Calculated properties

trigonal Al2Cu3RhNb2 (space group #156), constrained to the Hf2RhCu3Al2 lattice by HSE06 → density of states within about 0.2 eV of the Fermi energy 0.395 states/eV per atom
orthorhombic RuCo2IrSi4 (space group #47), at a pressure of 10 GPa by r²SCAN → longest Si–X distance (X = first-shell neighbor) 2.675 Å, relative volume variation -3.551 %
monoclinic WMoV4Ti2C4 (space group #8) by MACE-MPA-0 (machine-learned potential) (remark: without LO-TO splitting) → highest Γ-point phonon frequency 585 cm-1
Rb2Cd2PBi (space group P4mm) by MVS → theoretical band-gap energy 0.84 eV
hexagonal In3Cu2Ti3 (space group #189), +0.8% biaxial strain parallel to (0001) by r²SCAN (remark: doubtful) → cell volume per atom 17.4 A^3/atom
triclinic C8H10N14O4 (space group #2), -2% biaxial strain parallel to (001) by r2SCAN+D3(BJ) → cell volume per atom 9.4 A^3/atom; vs experiment: unstrained C8H10N14O4 (P-1): volume 9.96 Å³/atom (150 K, diffraction)
orthorhombic MnInBa2O5 (space group #46) by PBE+U → a 18.12 Å, unit-cell parameter b 5.671 Å, cell length c 5.628 Å
orthorhombic HgPbSe2 (space group #62) by r²SCAN → electron effective mass m* 0.25 mₑ
Ca3Mg (space group Cmcm) by MACE-MPA-0 (machine-learned potential) → formation energy per atom -0.02 eV/atom
orthorhombic Zn3Co2Mn (space group #65), -0.5% biaxial strain parallel to (001) by r²SCAN → density of states within about 0.2 eV of the Fermi energy 0.482 states/eV per atom, spin polarization near EF -49.41 %, largest local spin magnetic moment μ_spin 3.450 μ_B
rhombohedral Y3O2 (space group #166) by LDA → cell volume per atom 16.8 A^3/atom
CaPbTi2O6 (space group Amm2) by r²SCAN → volumetric mass density 6.043 g/cm3, mean nearest-neighbor separation 1.990 Å, a 7.770 Å, unit-cell parameter b 5.529 Å, cell length c 5.617 Å, avg. NN distance at the Ca site (12 neighbors) 2.748 Å